Q: What does GGA-PBEsol give for Fe2Mn3Ni5 (space group No. 123) (remark: doubtful: it includes the strain energy of another functional's geometry)?
A: The formation energy per atom is 0.1 eV/atom.

Q: What does GGA-PBEsol give for CuHf (space group No. 221)?
A: The formation energy per atom is -0.1 eV/atom.

Task: estimate the MACE-MPA-0+D3(BJ) (machine-learned potential) result for AsGa3Sb2 (space group No. 119) (ε = +2.4% along [001], all other strain components zero).
Answer: minimum optical phonon frequency ω_min at the Γ point (imaginary modes negative) 54.88 cm-1

Task: estimate the PET-OMAD-S (machine-learned potential) result for IrMn3 (space group No. 194).
Answer: volume per atom 11 A^3/atom

Q: What does MACE-MPA-0 (machine-learned potential) give for MgO3Zn2 (space group No. 44)?
A: The volume per atom is 12 A^3/atom.

Q: What does GGA-PBEsol give for La4Ni3O10 (space group I4/mmm)?
A: The formation energy per atom is -2.5 eV/atom.

Q: What does PET-OMAD-S (machine-learned potential) give for chalcopyrite As2GeZn?
A: The shear modulus (VRH average) is 36.83 GPa, the modulus of elasticity (Hill average) is 93.02 GPa, the second-order elastic constant C11 is 98.55 GPa, the second-order elastic constant C12 is 50.79 GPa, the second-order elastic constant C13 is 48.03 GPa and the second-order elastic constant C33 is 97.48 GPa.

Task: estimate the MACE-MPA-0 (machine-learned potential) result for Pb2ZrHfO6 (space group P4/mmm).
Answer: minimum optical phonon frequency ω_min at the Γ point (imaginary modes negative) -149.0 cm-1

Task: estimate the GGA-PBEsol result for AgBiCs2F6 (space group No. 225).
Answer: calculated band gap 2.5 eV

Task: estimate the GGA-PBE result for KAs4O6I (space group P6/mmm).
Answer: volume per atom 20 A^3/atom
In the lab, it shows a volume of 18.35 Å³/atom (diffraction).

Task: estimate the TPSS result for HfSnO4 (space group R-3m).
Answer: calculated band gap 2.5 eV

Q: What does AM05 give for Cd4MgTe5 (space group No. 160)?
A: The harmonic average of the effective mass of holes over crystal directions is 0.203 m₀.